Calculated properties

revTPSS run on NbRuIrCu (space group Pmmm), +1.2% biaxial strain in the (001) plane finished: atomic volume = 14.3 Å3/atom
PET-OMat-S (machine-learned potential) run on CdSe₄Sn₂Zn (space group I-42m) finished: atomic volume = 32.5 Å3/atom
PBEsol run on AlO₆Y₃ (space group R3), at 3 GPa finished: atomic volume = 12.2 Å3/atom
HSE06 run on GaPdS₈W₄ (space group F-43m) finished: atomic volume = 18.1 Å3/atom
r2SCAN run on Cd₂Pb₃Se₂Te₃ (space group R3m) finished: atomic volume = 29.9 Å3/atom
r2SCAN run on Al₃As₈Ga₅ (space group Cm), at 2 GPa finished: atomic volume = 22.2 Å3/atom
PBEsol run on Pb3SiO (space group Pm-3m) finished: atomic volume = 23.7 Å3/atom
PBEsol run on C₅HfTi₃W (space group R3m), at 4 GPa finished: atomic volume = 10.3 Å3/atom
PET-MAD-S 1.6 (machine-learned potential) run on GaIn₃P₄ (space group R-3m) finished: atomic volume = 19.7 Å3/atom
LDA run on CuMg₂ (space group Fm-3m) finished: atomic volume = 19.3 Å3/atom [experimental value: CuMg2 (Fddd): volume = 18.22 Å³/atom (diffraction)]
PBEsol run on AsLi₆Sb (space group P-6m2) finished: atomic volume = 17.5 Å3/atom
SG4 run on GeIn₂O₇Sn (space group Cm) finished: atomic volume = 13.8 Å3/atom
rev-vdW-DF2 run on Hf₅S₆Te₄ (space group P3m1), ε_biax = +1.5% in the (0001) plane finished: atomic volume = 25.6 Å3/atom
PET-MAD-S 1.6 (machine-learned potential) run on AgV₃ (space group Pm-3m), at 7.5 GPa finished: atomic volume = 13.8 Å3/atom
rev-vdW-DF2 run on GeO₈Pb₅ (space group P-1), ε_biax = +1% in the (001) plane finished: atomic volume = 16.5 Å3/atom
LDA run on hcp Ar, at 4 GPa finished: atomic volume = 23.4 Å3/atom